tetragonal SrRh2SiGe [I4mm, no. 107] by TM => calculated VBM–CBM gap 0.00 eV
trigonal NiAuAl4 [P3m1, no. 156] by PET-OMat-S (machine-learned potential) (remark: without LO-TO splitting) => highest-frequency Γ mode without LO–TO splitting 350 cm⁻¹
LaTaO4 [I41/a] by DFT-PBEsol => electron effective mass 2.01 mₑ
monoclinic Zr2Pt2Se5Te3 [Pm, no. 6], uniaxial [100] strain of +1.6% by DFT (LDA) => calculated VBM–CBM gap 0.00 eV
orthorhombic CoFe7B4 [Amm2, no. 38] by DFT-PBEsol => DOS near EF (about ±0.4 eV) 0.871 states/eV per atom, spin polarization near the Fermi level -9.78 %, maximum local spin moment 1.839 Bohr magnetons
trigonal ordered GaTe0.5Se0.5 [P3m1, no. 156], P3m1-ordered, unlike-pair fraction 0% by HSE06+D3 => atomic volume 27.8 Å3/atom
tetragonal ZrNi2Si2 [I4/mmm, no. 139], shear strain of +2.25% between the [100] and [001] directions by DFT-r2SCAN => DOS near EF (about ±0.2 eV) 0.546 states/eV per atom, strain energy 2.227 meV/atom, shear stress 2.347 GPa
orthorhombic Pd5Mn [Cmmm, no. 65] by PET-OMat-S (machine-learned potential) => atomic volume 15.2 Å3/atom
tetragonal ordered W1.5Mo1.5Pt [P-4m2, no. 115], (001) biaxial strain, ε = +2.4% by DFT-HSE06 => DOS near EF (about ±0.2 eV) 0.597 states/eV per atom
In4P2NSb [Pmm2] by DFT-r2SCAN => B0 68 GPa
monoclinic PdPt5 [C2/m, no. 12], pressurized to 2.5 GPa by DFT-r2SCAN => a-axis lattice constant 12.09 Å, lattice constant b 2.771 Å, lattice constant c 5.556 Å, D_calc 19.82 g/cm^3, average nearest-neighbor distance 2.761 Å, shortest center-to-vertex distance in the Pt coordination polyhedron 2.756 Å
cubic Sr4Ga6O12S [I-43m, no. 217] by GLLB-SC => electron effective mass 0.48 mₑ
orthorhombic Co4Ni [Immm, no. 71] by EAM (force field) => shear modulus (VRH average) 91.18 GPa, Young's modulus (Voigt–Reuss–Hill average) 240.3 GPa, VRH Poisson's ratio 0.318, longitudinal sound velocity vl (polycrystalline) 6.379 km/s, speed of sound (shear waves, polycrystal) 3.296 km/s, Debye temperature (elastic) 484.6 K
tetragonal silicon disulfide (SiS2) [I-42d, no. 122], pressurized to 6 GPa by DFT-r2SCAN => atomic volume 19.2 Å3/atom [measured: SiS2 (I-42d) at ambient pressure: volume 21.34 Å³/atom (diffraction)]
rhombohedral V3Al2C2N3 [R3m, no. 160] by DFT-r2SCAN => a-axis lattice constant 2.894 Å, lattice constant c 35.94 Å, D_calc 5.215 g/cm^3, average nearest-neighbor distance 2.034 Å, shortest center-to-vertex distance in the C coordination polyhedron 2.019 Å, distance from carbon to the furthest atom in its first coordination sphere 2.070 Å
cubic cobalt (Co) [P4132, no. 213], (110) biaxial strain, ε = -1.5% by DFT-PBEsol => calculated VBM–CBM gap 0.00 eV [measured: unstrained Co (P63/mmc): band gap 0 eV (a metal, no gap)]